| Compound | Symmetry | Theory | Calculated band gap [eV] | experimental value |
|---|---|---|---|---|
| thallium bismuth disulfide (TlBiS2) | R-3m | DFT-PBE | 0.50 | band gap 0.4 eV |
| GeSe2O6 | P21/c | RPBE | 3.14 | band gap 5.27 eV (powder, optical diffuse reflectance) |